First-principles data

Q: What does PBE give for bcc iron?
A: The net magnetic moment μ is 2.09 μB/atom.
In experiments on it, the saturation moment per atom is 2.2 μB (bcc, 0 K).

Q: What does SCAN give for Al2CoRu (space group I4/mmm, no. 139) ([100] axis strained uniaxially by +2%)?
A: The E_strain is 5.035 meV atom⁻¹ and the longitudinal stress in uniaxial tension (+) or compression (−) is 6.690 GPa.

Task: estimate the PBEsol result for rock-salt HfN (space group Fm-3m).
Answer: volume per atom 11.4 Å³/atom
As measured, it has a volume of 11.53 Å³/atom (diffraction).

Task: estimate the PET-OMat-S (machine-learned potential) result for zinc silicate phase II ((001)-plane biaxial strain: +0.75%).
Answer: E_strain 0.562 meV atom⁻¹ and ⟨σ_∥⟩ (tension positive) 1.034 GPa